Within MACE-MPA-0+D3(BJ) (machine-learned potential), PTaO4 [Cmmm] is found to have a volume per atom of 10.0 A^3/atom.
Within PBE, Bi1 Zn1 [Pbca] is found to have a volume per atom of 28.3 A^3/atom. As measured, Bi1 Zn1 (P63mc) has a volume of 33.44 Å³/atom (diffraction).
gamma-SnF2 [P41212] was studied in PBEsol, where its volume per atom equals 17.5 A^3/atom. Measurements on SnF2 (P212121) find a volume of 18.11 Å³/atom (diffraction).
Mo1 S4 W1 [Pmma] was studied in optB88-vdW, where its volume per atom equals 18.5 A^3/atom.
Within MACE-MPA-0 (machine-learned potential), TiMoN [Imma] is found to have a volume per atom of 12.2 A^3/atom.
Within PBEsol+D3, zinc blende ZnS is found to have a volume per atom of 19.1 A^3/atom. As measured, it has a volume of 20.51 Å³/atom (diffraction).
Pb2Si4C5Ge [Cm] was studied in PBEsol (remark: doubtful: a reported test of magnetic order or of stability may not show what is said of it), where its volume per atom equals 17.3 A^3/atom.
Within MACE-MPA-0 (machine-learned potential), HfZr2N3 [Immm] is found to have a volume per atom of 12.0 A^3/atom.